Simulation summary

Calculations on C4 Si1 Ti2 W3 (space group No. 194) (NM calculation) with PBE yield a formation energy of -0.36 eV atom⁻¹. With r2SCAN, we obtain for Eu1 Pt1 Si2 (space group No. 63) a formation energy of -0.94 eV atom⁻¹. With HSEsol, we obtain for Mg3TeSe2 (space group R3m) a formation energy of -1.26 eV atom⁻¹. Calculations on Ba2CrMoO6 (space group P63mc) with r2SCAN yield a formation energy of -2.72 eV atom⁻¹. With r2SCAN, we obtain for Co1 Mn4 O8 P1 (space group No. 119) a formation energy of -1.89 eV atom⁻¹. Calculations on O6 Os1 V2 (space group No. 113) with r2SCAN yield a formation energy of -2.11 eV atom⁻¹. Calculations on F1 N1 Re1 (space group No. 62) with r2SCAN yield a formation energy of -0.86 eV atom⁻¹. Calculations on Cr2 F6 Rb1 (space group No. 10) with r2SCAN+U yield a formation energy of -2.93 eV atom⁻¹. With r2SCAN+U, we obtain for Cl6 Cr1 Fe2 (space group No. 58) a formation energy of -1.22 eV atom⁻¹. With r2SCAN+rVV10, we obtain for Cl6 Cu1 Rb2 Sc1 (space group No. 225) a formation energy of -2.09 eV atom⁻¹. With r2SCAN+rVV10, we obtain for PbSn2F6 (space group P-1) a formation energy of -2.48 eV atom⁻¹. With PBEsol, we obtain for F12 Mo2 Pb3 (space group No. 146) a formation energy of -2.25 eV atom⁻¹. Calculations on PtBe2 (space group Fddd) with r2SCAN yield a formation energy of -0.66 eV atom⁻¹. With HSE06, we obtain for KInTe2 (space group I4/mcm) a formation energy of -0.84 eV atom⁻¹. Calculations on Ba2 Ca1 (space group No. 164) with r2SCAN+rVV10 yield a formation energy of 0.04 eV atom⁻¹. Calculations on Br1 La1 Se1 (space group No. 61) with r2SCAN+rVV10 yield a formation energy of -2.31 eV atom⁻¹. With r2SCAN, we obtain for Fe1 Rh1 Ti2 (space group No. 225) a formation energy of -0.53 eV atom⁻¹. Calculations on RbK(NO3)2 (space group R3m) with r2SCAN yield a formation energy of -1.05 eV atom⁻¹. With r2SCAN, we obtain for Mg1 O12 S3 Zn2 (space group No. 82) a formation energy of -1.72 eV atom⁻¹. With PBE, we obtain for Mo1 S1 Ta1 (space group No. 129) a formation energy of -0.48 eV atom⁻¹. Calculations on Ag2 Te1 (space group No. 63) with PBE yield a formation energy of -0.03 eV atom⁻¹. Experiment gives Ag2 Te1 (P21/c) a formation enthalpy of -37.3 kJ/mol, or -0.129 eV per atom. With r2SCAN, we obtain for As2 Ce1 Li2 Pt2 (space group No. 166) a formation energy of -1.02 eV atom⁻¹. Calculations on F4 Mg1 Zn1 (space group No. 88) with r2SCAN+rVV10 yield a formation energy of -3.16 eV atom⁻¹. Calculations on H2 O4 P1 Rb1 (space group No. 1) with rev-vdW-DF2 yield a formation energy of -1.86 eV atom⁻¹. Experiment gives H2 O4 P1 Rb1 (I-42d) a formation enthalpy of -1569.7 kJ/mol (298 K).